Calculated properties

compound	symmetry	system	observed	functional	remark	result
(110)-oriented orthorhombic Ge$_2$N$_2$O surface	No. 36	4.9 Å film	-	GGA-PBEsol	-	ionization potential 6.65 eV
cubic NbC (niobium carbide)	No. 216	(110) surface, 6.8 Å film	NbC (Fm-3m): mean surface energy 2.35 J/m²	GGA-PBE	doubtful: it includes the strain energy of another functional's geometry	surface energy 1.92 J/m2
fcc Cu	-	-	volume 11.58 Å³/atom (diffraction)	RPBE	-	volume 12.5 Å³/atom
MgZnHF3	Cmcm	-	-	PET-MAD-S 1.6 (machine-learned potential)	-	bulk modulus 89 GPa
Sc3CoC4	Immm	-	-	PW91	-	density of states within about 0.2 eV of the Fermi level 0.372 states/eV per atom
AgCrTe2	R3m	(11-20) surface, 8.2 Å film	-	LDA	-	work function 5.02 eV
rhombohedral ordered In$_{0.5}$Al$_{0.5}$Sb	No. 160	Al$_\text{In}^{0}$, 28-atom cell	-	GGA-PBEsol	-	computed widest gap near the Fermi level 0.482 eV; computed gap between filled and empty levels 0.482 eV
Ga-Sn compound GaSn	-	slab cut parallel to the (100) plane, about 11 Å thick, with Si for the outermost Sn	-	GGA-PBE	-	mean distance to the nearest neighbour 2.722 Å; height between the outermost atoms 7.725 Å; distance from a replaced site to the nearest atom of the rest of the film 2.605 Å
BAs	P63/mmc	sheet, 3 layers	bulk BAs (F-43m): smallest direct gap 4.12 eV (298 K, ellipsometry)	HSE06	-	computed smallest direct gap 0.395 eV
orthorhombic YTlBr$_4$ (yttrium thallium bromide)	No. 65	(010) surface, 20.9 Å film	-	HSE06@PBE	-	computed band gap 4.06 eV
trigonal LiTi$_3$S$_6$ (lithium titanium sulfide)	No. 164	Zr$_\text{Ti}$ (site 1 of 2), 1 in 12	-	PBE+D3(BJ)	-	substitution energy -0.41 eV
rhombohedral MoSeTe	No. 160	-	-	r²SCAN	-	hole mass (harmonic mean over directions) 1.058 m_e
(110)-oriented rutile WO$_2$ surface	No. 136	3.5 Å film	-	r²SCAN	-	density of states within about 0.2 eV of the Fermi level 0.509 states/eV per atom
In2NP	P3m1	(11-20) surface, 7.8 Å film	-	LDA	doubtful: it includes the strain energy of another functional's geometry	surface energy 0.56 J/m2
MgCd3	Pm-3m	(111) surface, 7.7 Å film	-	SevenNet-0 (machine-learned potential)	-	surface energy 0.41 J/m2
orthorhombic Zn$_2$C (zinc carbide)	No. 58	Pt$_\text{Zn}$, 1 in 16	-	GGA-PBEsol	-	lattice constant a 4.769 Å; lattice constant b 4.769 Å; lattice constant c 3.255 Å; mean distance from the doped site to its 3 nearest neighbours 2.105 Å; change in volume per atom 0.671 %
orthorhombic Sb2Se3	Pnma	sheet, 2 layers	bulk Sb2Se3 (orthorhombic, Pnma): smallest direct gap 1.17 eV (298 K)	HSE06@PBE	-	computed smallest direct gap 1.382 eV
(101)-oriented CuAl2-type In$_2$Ag surface	-	6.5 Å film	-	revPBE	doubtful: it includes the strain energy of another functional's geometry	surface energy 0.34 J/m2
monoclinic ordered InTe$_{0.5}$Se$_{0.5}$	No. 8	two-dimensional crystal, 1 layer	-	PET-MAD-S 1.6+D3(BJ) (machine-learned potential)	-	cleavage energy 0.28 J/m2
hexagonal ordered Ta$_{0.5}$Nb$_{0.5}$S$_2$	No. 187	Nb$_\text{Ta}^{0}$, 24-atom cell, from the pure elements	-	r²SCAN+SOC	doubtful: it includes the strain energy of another functional's geometry	formation energy -0.16 eV
K4Na2Al2As3P	Cm	-	-	GGA-PBE	-	bulk modulus 22 GPa
α-Zr	No. 194	-	volume 23.28 Å³/atom (diffraction)	MEAM (force field)	-	volume 23.2 Å³/atom
BiSbTeSe2	-	sheet	-	GGA-PBEsol	-	computed band gap 0.49 eV
orthorhombic Ba$_3$P$_4$ (barium phosphide)	No. 43	(010) surface, 9.2 Å film	-	HSE06@PBE	-	computed band gap 1.22 eV